First-principles data

Crystal; Symmetry; Case; Method; Remark; Net magnetic moment [μB per atom]; experimental value
BiFeTe3; Pm-3m; -; r2SCAN+rVV10; doubtful; 0.60; -
HgMn3SSeTe2; P3m1; -; DFT-PBEsol; -; 1.85; -
ordered Ba0.5Sr0.5RuO3; P4/mmm; ε_biax = -1.5% in the (100) plane, all other strains zero; DFT-PBEsol; doubtful; 0.31; -
FeMnNi2; Pmmm; -; LAK; -; 0.00; -
CoF3; Pm-3m; -; DFT (r2SCAN); -; 1.00; -
CrSe2; -; isolated sheet, uniaxially strained in-plane by +4%, normal to a shortest lattice vector; DFT (r2SCAN); -; 0.76; -
BaO6PbRu2; Imm2; -; HSEsol; -; 0.40; -
CoNiPd; P-6m2; -; LDA (VWN); -; 0.96; -
CoFe2Ni4Pt; Pmmm; -; optB88-vdW; -; 1.26; -
ordered VSnS3.5Se0.5; P3m1; uniaxial strain ∥ [11-20]: +1%; PBE+D3(BJ); -; 0.17; -
NiO8Cl2; -; sheet, +0.5% biaxial strain in its plane; DFT-PBEsol; -; 0.18; -
Bh CoPt; P-6m2; under 8 GPa; DFT-PBEsol; -; 1.10; CoPt (P4/mmm) at ambient pressure: net moment 1.2 μB/atom
AlCo8Ta3; R3m; under 5 GPa; DFT-PBE; -; 0.25; -
CoFe3Li4S8; R-3m; -; DFT (LDA); -; 0.19; -
FeHf2KO6; Pmmm; -; DFT-PBEsol; -; 0.37; -
MnFe2Ni9; Cmmm; -; DFT-PBE; -; 1.23; -
Ni4MnFe3; I4/mmm; -; DFT-PBE; -; 1.73; -
Au2FeO4Sc; C2/m; +0.5% (001) biaxial strain; PBE0; -; 0.00; -
CoCu; P-6m2; fixed RhCo cell; DFT-PBEsol; -; 0.88; -
Se2Te2VZr; Pm; -; DFT (LDA); -; 0.21; -
Mg14CuCoO16; P4/mmm; -3% biaxial strain in the (001) plane; DFT-PBEsol; doubtful: a reported test of magnetic order or of stability may not show what is said of it; 0.09; -
Co2FePt; Pmm2; uniaxial strain ∥ [010]: +2.4%; DFT (LDA); -; 1.53; -
CrInO3; R3c; -; DFT (LDA); -; 0.60; -
NaS2Sm; P4/mmm; -1.6% (001) biaxial strain; DFT-PBE; -; 1.25; -
CrO4Ta; Pmn21; AFM stacking of FM (001) layers; vdW-DF-C09; -; 0.00; -
MnPSe3; -; sheet; LDA (VWN); -; 0.36; -
Hf10MnSb5; I422; -; DFT-PBE; -; 0.10; -
CdMnS2; Cm; fixed CdZnS2 cell; mBJ; -; 1.25; -
Co7SnO12; R-3; -; PBE+U; -; 0.26; -
ordered Na0.5Li0.5MnS2; Pmm2; +1% (001) biaxial strain; AM05; not the ground state; 1.00; -
Cr2Te3; R-3; +3.6% uniaxial strain along [0001], other dimensions held; hybrid DFT (HSE06); -; 0.02; unstrained CrTe1.5 (alloy, P-31c): saturation moment per atom 0.72 μB (5 K, magnetisation isotherm)
CrHgOsZn; P4mm; under 8 GPa; LAK; -; 0.82; -